SnSi2O6 [No. 5] by DFT (PBEsol) → mean electronic relative permittivity 2.828, long-wavelength refractive index (mean over directions) 1.681
Zr2WTiSe8 [P2/m] by rev-vdW-DF2 → volume 22.6 Å³ per atom
(110)-oriented Ni2Cu3 surface [No. 139], d_slab = 7.0 Å by DFT (PBE) → work function 4.64 eV
MnGa4 [No. 229] by DFT (PBE) → density of states within about 0.4 eV of the Fermi level 0.344 states/eV per atom, largest spin moment on one atom 1.098 μB; vs lab value: ordered moment = 0.8 μB (cubic PtHg4 type, for Mn, 1.5 K, neutron powder diffraction)
polar orthorhombic zirconium(IV) oxide by PBE0@PBE → computed band gap 6.65 eV; vs lab value: ZrO2 (phase not stated): band gap = 5.8 eV
Ti4S2Se3Te3 [No. 156], Sb(Ti) center (next to 3 S and 3 Se), with 25% antimony by r2SCAN+rVV10 → density of states within about 0.4 eV of the Fermi level 0.501 states/eV per atom
Bi2O2Se [I4/mmm], (101) surface, 7.4 Å film by DFT (PBEsol) → ionization energy 4.76 eV; vs lab value: Bi2O2Se (I4/mmm): ionisation energy = 5.1 eV (n-type, valence band level)
L10 CuNi by MACE-MPA-0 (machine-learned potential) → bulk modulus 152 GPa